Simulation summary

## Al2TiBr8 (Pnnm)
r²SCAN+U+rVV10 results
bulk-to-shear modulus ratio: 1.81
longitudinal sound velocity v_L: 2.31 km s⁻¹
shear wave velocity: 1.30 km s⁻¹
average sound velocity: 1.45 km s⁻¹
Debye temperature T_D: 138 K
κ_L,min: 0.28 W/mK

## pyrite-type PbO2
DFT (r2SCAN) results
bulk-to-shear modulus ratio: 2.49
longitudinal sound velocity v_L: 4.91 km s⁻¹
shear wave velocity: 2.51 km s⁻¹
average sound velocity: 2.81 km s⁻¹
Debye temperature T_D: 357 K
κ_L,min: 1.0 W/mK

## ordered Mg0.2Cd0.8O (I4/m)
DFT (r2SCAN) results
bulk-to-shear modulus ratio: 2.49
longitudinal sound velocity v_L: 5.55 km s⁻¹
shear wave velocity: 2.84 km s⁻¹
average sound velocity: 3.18 km s⁻¹
Debye temperature T_D: 410 K
κ_L,min: 1.2 W/mK

## BaLa2TeO7 (P2_1/c)
DFT (r2SCAN) results
bulk-to-shear modulus ratio: 1.74
longitudinal sound velocity v_L: 4.97 km s⁻¹
shear wave velocity: 2.84 km s⁻¹
average sound velocity: 3.15 km s⁻¹
Debye temperature T_D: 382 K
κ_L,min: 0.98 W/mK

## Ca2Ir3Al (P63/mmc)
DFT (r2SCAN) results
remark: metallic, and in good metals electrons carry most of the heat
bulk-to-shear modulus ratio: 3.01
longitudinal sound velocity v_L: 4.33 km s⁻¹
shear wave velocity: 2.08 km s⁻¹
average sound velocity: 2.34 km s⁻¹
Debye temperature T_D: 267 K
κ_L,min: 0.69 W/mK

## BaTaNbS6 (P3)
r²SCAN+rVV10 results
bulk-to-shear modulus ratio: 2.46
longitudinal sound velocity v_L: 3.33 km s⁻¹
shear wave velocity: 1.71 km s⁻¹
average sound velocity: 1.91 km s⁻¹
Debye temperature T_D: 196 K
κ_L,min: 0.45 W/mK

## filled skutterudite LaFe4P12
DFT (r2SCAN) results
remark: metallic, and in good metals electrons carry most of the heat
bulk-to-shear modulus ratio: 1.26
longitudinal sound velocity v_L: 8.11 km s⁻¹
shear wave velocity: 5.04 km s⁻¹
average sound velocity: 5.55 km s⁻¹
Debye temperature T_D: 686 K
κ_L,min: 1.7 W/mK
measured: Debye temperature 670 K (polycrystal, calorimetric, relaxation calorimetry)

## Ba2Ca(BO3)2 (C2/m)
DFT (r2SCAN) results
bulk-to-shear modulus ratio: 2.28
longitudinal sound velocity v_L: 5.39 km s⁻¹
shear wave velocity: 2.83 km s⁻¹
average sound velocity: 3.17 km s⁻¹
Debye temperature T_D: 393 K
κ_L,min: 1.1 W/mK

## NbRh (P4/mmm)
DFT (r2SCAN) results
remark: metallic, and in good metals electrons carry most of the heat
bulk-to-shear modulus ratio: 2.94
longitudinal sound velocity v_L: 5.76 km s⁻¹
shear wave velocity: 2.79 km s⁻¹
average sound velocity: 3.13 km s⁻¹
Debye temperature T_D: 373 K
κ_L,min: 1.0 W/mK

## CsAuCl4 (C2/c)
r²SCAN+rVV10 results
bulk-to-shear modulus ratio: 3.91
longitudinal sound velocity v_L: 2.07 km s⁻¹
shear wave velocity: 0.91 km s⁻¹
average sound velocity: 1.02 km s⁻¹
Debye temperature T_D: 98 K
κ_L,min: 0.22 W/mK

## Ag3Sb3O6(PO4)2 (P2_1/c)
DFT (r2SCAN) results
bulk-to-shear modulus ratio: 1.99
longitudinal sound velocity v_L: 5.73 km s⁻¹
shear wave velocity: 3.15 km s⁻¹
average sound velocity: 3.51 km s⁻¹
Debye temperature T_D: 451 K
κ_L,min: 1.2 W/mK

## C13H12N4O (P2_1)
r²SCAN+rVV10 results
bulk-to-shear modulus ratio: 3.14
longitudinal sound velocity v_L: 3.45 km s⁻¹
shear wave velocity: 1.63 km s⁻¹
average sound velocity: 1.84 km s⁻¹
Debye temperature T_D: 260 K
κ_L,min: 0.85 W/mK